Calculated properties

compound & symmetry & theory & result & observed \\
\hline
TaNbNi6 & Cmmm & DFT (LDA) & electronic DOS in a window of about ±0.4 eV centered on the Fermi energy 0.449 states/eV per atom; E_mix (ref. TaNi3 and NbNi3, both I4/mmm) 0.098 meV per atom & - \\
BaPtAs & P-6m2 & OFR2 & electronic DOS in a window of about ±0.4 eV centered on the Fermi energy 0.655 states/eV per atom & - \\
rock-salt CrN & - & WC & electronic DOS in a window of about ±0.4 eV centered on the Fermi energy 0.914 states/eV per atom; spin polarization around the Fermi energy 62.81 %; maximum local spin moment 2.316 μ_B & ordered moment = 2.4 μB (for Cr, in the orthorhombic phase below the Néel point, by neutron diffraction) \\
TaTi2Mo9 & Immm & DFT-r2SCAN & electronic DOS in a window of about ±0.4 eV centered on the Fermi energy 0.601 states/eV per atom; largest normal-mode wavenumber at the simulation cell's Brillouin-zone center 293.6 cm-1; E_mix (ref. TiMo3 and TaMo3, both Immm) -1.062 meV per atom & - \\